Calculated properties

Q: What does r²SCAN give for cubic TiPdGe [F-43m] (remark: without LO-TO splitting)?
A: The highest Γ-point phonon frequency is 247 cm^-1.

Q: What does MACE-MPA-0 (machine-learned potential) give for ZrSc3Mo6Cr2 [R3m] (remark: without LO-TO splitting)?
A: The highest Γ-point phonon frequency is 200 cm^-1.

Q: What does GGA-PBEsol give for rhombohedral Ta2MoN3 [R32] (+2% uniaxial strain parallel to [0001]) (remark: without LO-TO splitting)?
A: The highest Γ-point phonon frequency is 566 cm^-1.

Q: What does GGA-PBEsol give for orthorhombic Ag3TaSe2Te2 [Cmm2] (remark: without LO-TO splitting)?
A: The highest Γ-point phonon frequency is 252 cm^-1.

Task: estimate the DFT-LDA result for monoclinic indium dibromide [C2/m] (remark: without LO-TO splitting).
Answer: highest Γ-point phonon frequency 243 cm^-1

Q: What does HSE give for rhombohedral Ti2GaN [R-3m] (under +0.75% shear between [1-100] and [0001]) (remark: without LO-TO splitting)?
A: The highest Γ-point phonon frequency is 617 cm^-1.

Q: What does GGA-PBEsol give for orthorhombic Zr2PtSi2 [Immm] (remark: without LO-TO splitting)?
A: The highest Γ-point phonon frequency is 462 cm^-1.

Task: estimate the GGA-PBEsol result for Sc3AlN4 [I4/mmm] (at 10 GPa) (remark: without LO-TO splitting).
Answer: highest Γ-point phonon frequency 629 cm^-1

Task: estimate the GGA-PBEsol result for Fr2AuScBr2Cl4 [I4/mmm] (remark: without LO-TO splitting).
Answer: highest Γ-point phonon frequency 310 cm^-1

Q: What does PET-OMat-S (machine-learned potential) give for orthorhombic Ta3NbCo2 [Fmm2] (remark: without LO-TO splitting)?
A: The highest Γ-point phonon frequency is 300 cm^-1.

Q: What does GGA-PBEsol give for trigonal CsMgBiBr6 [P312] (remark: without LO-TO splitting)?
A: The highest Γ-point phonon frequency is 241 cm^-1.

Q: What does HSE give for zircon lutetium orthovanadate (under biaxial strain of +1.6% in the (001) plane) (remark: without LO-TO splitting)?
A: The highest Γ-point phonon frequency is 928 cm^-1.
As measured, unstrained LuVO4 (I41/amd) has a highest zone-centre phonon of 899 cm⁻¹ (Raman).

Q: What does GGA-PBEsol give for trigonal YScCu2Ga2 [P-3m1] (remark: without LO-TO splitting)?
A: The highest Γ-point phonon frequency is 243 cm^-1.

Task: estimate the SevenNet-l3i5 (machine-learned potential) result for rhombohedral LaCoAl4Ge2 [R-3m] (remark: without LO-TO splitting).
Answer: highest Γ-point phonon frequency 305 cm^-1

Q: What does GGA-PBEsol give for zeta′-Au5Sn (at 20 GPa) (remark: without LO-TO splitting)?
A: The highest Γ-point phonon frequency is 186 cm^-1.

Task: estimate the GGA-PBEsol result for rhombohedral La2AsTe [R-3m] (under biaxial strain of +0.5% in the (11-20) plane) (remark: without LO-TO splitting).
Answer: highest Γ-point phonon frequency 173 cm^-1